Calculations on CdZnSe2 [P3m1] (+1.5% uniaxial strain along [0001]) with PBE+D3(BJ) yield an electron band mass of 0.07 m0.
With HSE06@PBE, we obtain for HgPNI2 [Amm2] (at 1 GPa) a calculated energy gap of 1.76 eV.
Calculations on rocksalt SrSe (+3% biaxial strain in the (001) plane) with WC yield a calculated minimum direct energy gap of 2.619 eV. In the lab, unstrained SrSe (NaCl structure, Fm-3m) shows a smallest direct gap of 4.47 eV (2 K, at X).
Calculations on ZnSiN2 [P-6m2] with PBE+D3(BJ) yield an a-axis lattice constant of 3.141 Å, a unit-cell parameter c of 5.389 Å, a ρ of 4.381 g cm⁻³ and an average nearest-neighbour interatomic distance of 1.814 Å.
With PBE, we obtain for alpha-MoSi2 [I4/mmm] (+0.75% biaxial strain in the (110) plane) a cell volume per atom of 13.7 Å³ per atom. In the lab, unstrained MoSi2 (I4/mmm) shows a volume of 13.42 Å³/atom (diffraction).
With PET-OMat-S (machine-learned potential), we obtain for MgIrAs2 [R3m] a frequency of the lowest Γ-point optical mode (negative values denote imaginary frequencies) of 36.85 1/cm.
With LDA, we obtain for a 2D slab of Mn2AsPS6 (remark: doubtful) an electron affinity χ of 4.93 eV.
With SevenNet-l3i5 (machine-learned potential), we obtain for hexagonal diamond Si [P63/mmc] a frequency of the lowest Γ-point optical mode (negative values denote imaginary frequencies) of 124.5 1/cm.
Calculations on Si3CO8 [C2] (+1.5% biaxial strain in the (001) plane, other dimensions held) with PBEsol yield a calculated minimum direct energy gap of 5.750 eV.
Calculations on RbAu3Se2 [P-3m1] (+1.5% uniaxial strain along [0001]) with GW (G0W0@PBE) yield a calculated energy gap of 2.32 eV.
With WC, we obtain for CeIrAs [P63/mmc] (on the lattice of CeNiAs) a D(E) averaged from about 0.2 eV below to about 0.2 eV above EF of 1.047 states/eV per atom.
With r2SCAN, we obtain for SrTiO3 [P63/mmc] (-1% uniaxial strain along [1-100]) a hole effective mass (harmonic mean over directions) of 1.574 m0, a strain energy of 0.730 meV atom⁻¹ and a uniaxial tensile stress (negative in compression) of -1.984 GPa.
Calculations on In2SbCl [R-3m] with PBE yield a D(E) averaged from about 0.2 eV below to about 0.2 eV above EF of 0.475 states/eV per atom and an average band velocity magnitude at EF of 5.115 10⁵ m/s.
Calculations on Sn5Cu3O8 [P4mm] (-1.5% biaxial strain in the (001) plane) with PBEsol yield a D(E) averaged from about 0.4 eV below to about 0.4 eV above EF of 0.270 states/eV per atom.
With PBE, we obtain for Sc2Zn2CP2 [P-6m2] (-3.6% biaxial strain in the (0001) plane, other dimensions held) an average nearest-neighbour interatomic distance of 2.223 Å, a shortest Sc–neighbor distance in the first coordination shell of 2.120 Å and a longest Sc–X distance (X = first-shell neighbor) of 2.801 Å.
Calculations on Cs2TaPAs [Immm] with PBE yield a formation energy of -0.01 eV/atom.
Calculations on Pb3Se2Te [C2/c] with PBE yield an a-axis lattice constant of 7.754 Å, a b-axis length of 13.47 Å, a unit-cell parameter c of 7.761 Å, a ρ of 7.886 g cm⁻³, an average nearest-neighbour interatomic distance of 3.117 Å and a conventional unit-cell parameter β of 109.5 degrees.
With PBEsol, we obtain for W3Mo5 [C2/m] (+2.25% shear strain between [001] and [010]) an average nearest-neighbour interatomic distance of 2.702 Å, a shortest W–neighbor distance in the first coordination shell of 2.703 Å and a longest W–X distance (X = first-shell neighbor) of 2.738 Å.
Calculations on CsRbPb2Br6 [P4/mmm] with PET-OMat-S+D3(BJ) (machine-learned potential) (remark: without LO-TO splitting) yield a highest Γ-point phonon frequency of 160 1/cm.
Calculations on La2PtAgGe2 [P-6m2] with PET-OMAD-S (machine-learned potential) yield a c44 of 34.71 GPa.
With HSE06@PBE, we obtain for B2AlN3 [Imm2] a calculated energy gap of 4.38 eV.
Calculations on Ge2Sb2S5 [Cm] (-1% biaxial strain in the (001) plane) with MACE-MPA-0 (machine-learned potential) yield a cell volume per atom of 24.9 Å³ per atom.
With PBEsol, we obtain for PbSn4Te5 [I4/mmm] (+1% biaxial strain in the (100) plane) a cell volume per atom of 32.0 Å³ per atom.
Calculations on Ca6BiSbN2 [Fm-3m] with PBEsol yield an electron band mass of 0.13 m0.